crystal	space group	case	expt.	theory	remark	result
VWCO	P3m1	-	-	DFT (PBEsol)	-	formation enthalpy -0.5 eV/atom
H2ZrTeO6	R-3	at 16 GPa	-	GW (G0W0 from PBE)	-	computed bandgap 5.0 eV
W4S7Se	P3m1	at 0.5 GPa	-	PBE+D3(BJ)	-	a-axis length 3.164 Å; unit-cell parameter c 24.27 Å; ρ 8.196 g/cm³; average nearest-neighbor distance ⟨d<sub>NN</sub>⟩ 2.417 Å; distance from sulfur to the closest atom in its first coordination shell 2.401 Å; d<sub>max</sub> from S to its first coordination shell 2.409 Å
rhombohedral aluminium carbide	-	+3% biaxial strain parallel to (0001)	-	PET-OMAD-S (machine-learned potential)	-	E<sub>strain</sub> 25.19 meV/atom; half-trace of the in-plane stress tensor (compression negative) 11.03 GPa
cubic caesium silver indium chloride	-	under uniaxial strain of -2% in the [111] direction	unstrained Cs2AgInCl6 (Fm-3m): volume 28.68 Å³/atom (213 K, diffraction)	DFT (PBEsol)	-	volume per atom 28 Å3/atom
HfSnO<sub>4</sub> (hafnium tin oxide)	Cmmm, No. 65	under uniaxial strain of -1.2% in the [100] direction	-	PET-OMAD-S (machine-learned potential)	-	lowest zone-center optical phonon frequency (negative if imaginary) 58.27 cm^-1
TiGeO4	Pmn21	on the lattice of SnGeO4	-	DFT (PBEsol)	-	computed E<sub>g</sub> (direct) 1.458 eV
NbWO5	I4mm	-	-	r2SCAN meta-GGA	doubtful: it includes the strain energy of another functional's geometry	formation enthalpy -2.3 eV/atom
InGaN<sub>2</sub> (indium gallium nitride)	P3m1, No. 156	-	In0.5Ga0.5N (alloy, wurtzite, P63mc): band gap 1.75 eV (film, 295 K, optical absorption)	PBE0	-	computed bandgap 2.1 eV
MgCd2Zn3O6	Cm	-	-	DFT (PBEsol)	-	distance from cadmium to the closest atom in its first coordination shell 2.156 Å; d<sub>max</sub> from Cd to its first coordination shell 2.191 Å
intermetallic RuCu	P4/mmm, No. 123	-	-	revPBE	without LO-TO splitting	maximum zone-center phonon frequency (no LO-TO splitting) 234 cm^-1
Bi<sub>2</sub>Te<sub>2</sub>Se	-	atomically thin sheet	-	DFT (PBEsol)	-	computed E<sub>g</sub> (direct) 1.174 eV
In<sub>2</sub>GaAlAs<sub>2</sub>P<sub>2</sub>	Pmm2, No. 25	-	-	DFT-LDA	-	volume per atom 23 Å3/atom
manganese monosulfide (MnS)	I-4m2, No. 119	-2% biaxial strain parallel to (001)	unstrained MnS (halite type, Fm-3m): density 4.07 g/cm³	DFT (PBE)	-	a-axis length 3.839 Å; unit-cell parameter c 5.531 Å; ρ 3.545 g/cm³; average nearest-neighbor distance ⟨d<sub>NN</sub>⟩ 2.366 Å; distance from sulfur to the closest atom in its first coordination shell 2.366 Å; d<sub>max</sub> from S to its first coordination shell 2.366 Å
intermetallic Fe<sub>6</sub>Co<sub>5</sub>Ni	Pmmm, No. 47	sheared by +1.5% between the [010] and [100] axes	-	DFT (PBEsol)	-	computed bandgap 0.0 eV
MoSSe	P-6m2	-1% uniaxial strain along [11-20]	-	GFN1-xTB (tight binding)	-	m<sub>e</sub>* 0.81 mₑ